Sr2ScRuO6 in Fm-3m, on the lattice of Ba2ScRuO6; rSCAN; largest spin moment on one atom 2.071 μB; vs measured: unstrained Sr2ScRuO6 (P21/c): ordered moment = 1.97 μB (for Ru, 3 K, neutron powder diffraction)
tetragonal Cr₅Al in P4/mmm; PBEsol (remark: doubtful); lowest optical phonon at the zone centre (negative if imaginary) 143.3 cm⁻¹
MgP3 in R-3m; PBEsol; formation energy -0.18 eV/atom
tetragonal CuIn₃P₂Se₂ in P-4m2; LDA; volume 24.0 Å³/atom
cubic Ca₃AlO in Pm-3m, +1% [110] uniaxial strain, lateral dimensions fixed; SOGGA; lowest optical phonon at the zone centre (negative if imaginary) 147.3 cm⁻¹
monoclinic Ba₃Rh₆Zn₂Cd in C2/m; r2SCAN+SOC (remark: doubtful: it includes the strain energy of another functional's geometry); formation energy -0.31 eV/atom
LuCuO2 in P63/mmc; PBEsol; formation energy -2.38 eV/atom
TiCoPtAl in I-4m2; HSE06; elastic constant C33 349.6 GPa; elastic constant C44 108.9 GPa; Poisson's ratio (Hill average) 0.281; longitudinal speed of sound in a polycrystal 5.879 km/s; transverse speed of sound in a polycrystal 3.245 km/s; elastic Debye temperature 452.5 K
tetragonal GdSnAl₃ in I4mm; HSE03; density of states within about 0.2 eV of the Fermi level 0.506 states/eV per atom; spin polarisation near the Fermi level 24.04 %; largest spin moment on one atom 7.218 μB
tetragonal Na₃H₂At in I4/mmm, (001) plane strained biaxially by +2%; PBEsol; volume 21.4 Å³/atom
monoclinic Mo₂InGaO₆ in Pm; r2SCAN; net magnetic moment 0.40 μB/atom
Ta2TiSi3C6 in P3m1, +3.6% shear strain between [0001] and [11-20]; HISS; density of states within about 0.4 eV of the Fermi level 0.229 states/eV per atom; energy relative to the unstrained cell 2.805 meV/atom; shear stress 2.332 GPa
tetragonal Li₂ZnSnS₄ in I-42m; LDA; hole mass (harmonic mean over directions) 0.533 m_e; shear modulus (Hill average) 19.58 GPa; Young's modulus (Hill average) 51.95 GPa; elastic constant C11 69.54 GPa; elastic constant C12 51.57 GPa
BaPtSbGe2 in Fmm2; r2SCAN; lattice constant a 6.725 Å; lattice constant b 6.734 Å; lattice constant c 10.46 Å; density 8.403 g/cm³; mean distance to the nearest neighbour 2.774 Å; mean distance from Sb to its 5 nearest neighbours 2.842 Å
Pd2RhAl in P4/mmm; PBEsol (remark: without LO-TO splitting); highest zone-center phonon frequency 257 cm-1
orthorhombic HfTaSi in Ima2; PBEsol (remark: without LO-TO splitting); highest zone-center phonon frequency 396 cm-1